- HgZrN2 in R-3m: vdW-DF-cx formation energy per atom -0.48 eV atom⁻¹
- MnWCoNi in Fmmm, +0.75% biaxial strain in the (001) plane: DFT (LDA) DOS at the Fermi level 1.348 states/eV per atom, strain energy Es 2.231 meV atom⁻¹, mean biaxial stress (tension positive) 4.395 GPa
- Sn2PtS5Se in Cm, no. 8, +3% equibiaxial strain in (100), other strain components zero: PBE+D3(BJ) mh* (harmonic average over directions) 0.540 m₀, strain energy Es 11.35 meV atom⁻¹, mean biaxial stress (tension positive) 2.697 GPa
- CaPbO3 in I4/mcm, no. 140: DFT-r2SCAN (remark: doubtful) mh* (harmonic average over directions) 0.953 m₀
- PbSnO3 in Amm2, no. 38: HSE06@PBE calculated smallest valence-to-conduction band gap at the same k-point 3.413 eV [experimental value: PbSnO3 (Fd-3m): band gap = 2.8 eV (powder, UV-vis diffuse reflectance)]
- AuNaTe4 in P2/c, at 2 GPa: DFT-PBE average volume per atom 30.6 Å³ per atom
- HfTiSi2O8 in I-4m2, no. 119, (001) biaxial strain, ε = -2.4%: DFT-PBE average volume per atom 10.2 Å³ per atom
- Mn2Fe2PtNi3 in Amm2, no. 38: DFT-PBE near-Fermi-level density of states (DOS, window half-width ≈ 0.2 eV) 0.918 states/eV per atom, spin polarisation in the vicinity of the Fermi level -26.26 %, largest single-site spin moment (m_max) 3.067 μ_B
- Sb2Se8I in I422, no. 97: DFT-PBE average volume per atom 30.4 Å³ per atom
- LaPd2As2 in I4/mmm, no. 139: TPSS near-Fermi-level density of states (DOS, window half-width ≈ 0.2 eV) 0.324 states/eV per atom
- TlGaPAs in Ima2: DFT-PBEsol formation energy per atom -0.05 eV atom⁻¹
- La2Si2O7 in P21/m: DFT-r2SCAN ε(0) 10.8